First-principles data

[r2SCAN] L12 lanthanum tristannide: plasma frequency = 7.2 eV, square root of the mean-square Fermi velocity = 0.92 ×10⁶ m/s, total density of states at EF (spin up + spin down) = 0.65 per eV per atom, electron-phonon coupling parameter λep = 1.11, λtr = 1.18, phonon energy ħω where cumulative λtr(ω) reaches λtr/2 = 7.0 meV; vs lab value: electron–phonon coupling constant = 0.8 (by McMillan's formula, experimental value quoted from Toxen et al.)
[r2SCAN] Sc₆SiSe₅ in No. 12: plasma frequency = 3.7 eV, square root of the mean-square Fermi velocity = 0.46 ×10⁶ m/s, electron–phonon coupling-weighted log-average phonon energy ħω_log = 19 meV, Allen–Dynes root-mean-square phonon frequency ω2 = 22 meV, λ⟨ω²⟩ = 150 meV², phonon energy at which the cumulative electron-phonon coupling λ(ω) reaches half its total = 21 meV
[r2SCAN] Nb₃Au₂ intermetallic in No. 139: plasma frequency = 4.3 eV, square root of the mean-square Fermi velocity = 0.43 ×10⁶ m/s, electron–phonon coupling-weighted log-average phonon energy ħω_log = 15 meV, Allen–Dynes root-mean-square phonon frequency ω2 = 19 meV, λ⟨ω²⟩ = 170 meV², phonon energy at which the cumulative electron-phonon coupling λ(ω) reaches half its total = 19 meV
[r2SCAN] Y₂PdPt₃Al₂ intermetallic in No. 156: plasma frequency along the a axis = 5.1 eV, ħω_p,c = 3.7 eV
[r2SCAN] LaYPd₄Sn₂ intermetallic in No. 187: plasma frequency along the a axis = 5.4 eV, ħω_p,c = 3.4 eV
[PBEsol + SOC] palladium tin arsenide (Pd₆Sn₂As) in No. 189: plasma frequency = 3.9 eV, square root of the mean-square Fermi velocity = 0.71 ×10⁶ m/s, electron–phonon coupling-weighted log-average phonon energy ħω_log = 8.2 meV, Allen–Dynes root-mean-square phonon frequency ω2 = 12 meV, λ⟨ω²⟩ = 34 meV², phonon energy at which the cumulative electron-phonon coupling λ(ω) reaches half its total = 8.0 meV
[PBEsol] uranium palladium arsenide (UPdAs₂) in No. 129: spin-resolved plasma frequency (majority channel) = 1.3 eV, N(EF) for majority spin = 1.11 per eV per atom, e–ph coupling parameter λ_maj of majority-spin electrons = 0.22, spin-resolved λtr for the majority channel = 0.24, plasma frequency of the minority-spin carriers = 2.5 eV, minority-spin density of states at the Fermi level = 0.20 per eV per atom
[PBEsol] Co₃Ru intermetallic in No. 187: ħω_p for each spin channel = 3.7 eV, per-spin electronic density of states D(EF) = 0.45 per eV per atom, spin-resolved e–ph coupling parameter, either spin = 0.40, electron–phonon transport coupling constant λtr for carriers of either spin = 0.43
[PBEsol + SOC] Nb₂CTeS in No. 156: plasma frequency along the a axis = 1.8 eV, ħω_p,c = 0.80 eV
[PBEsol + SOC] ordered Hf₀.₅Zr₀.₅Al₂ in No. 216: plasma frequency = 1.5 eV, square root of the mean-square Fermi velocity = 0.27 ×10⁶ m/s, electron–phonon coupling-weighted log-average phonon energy ħω_log = 20 meV, Allen–Dynes root-mean-square phonon frequency ω2 = 24 meV, λ⟨ω²⟩ = 48 meV², phonon energy at which the cumulative electron-phonon coupling λ(ω) reaches half its total = 19 meV
[r2SCAN] zirconium silicon telluride in No. 129: plasma frequency = 3.5 eV, square root of the mean-square Fermi velocity = 0.70 ×10⁶ m/s, electron–phonon coupling-weighted log-average phonon energy ħω_log = 22 meV, Allen–Dynes root-mean-square phonon frequency ω2 = 28 meV, λ⟨ω²⟩ = 160 meV², phonon energy at which the cumulative electron-phonon coupling λ(ω) reaches half its total = 27 meV
[PBEsol] WCo₃ intermetallic in No. 187: ħω_p for each spin channel = 3.3 eV, per-spin electronic density of states D(EF) = 0.52 per eV per atom, spin-resolved e–ph coupling parameter, either spin = 0.73, electron–phonon transport coupling constant λtr for carriers of either spin = 0.66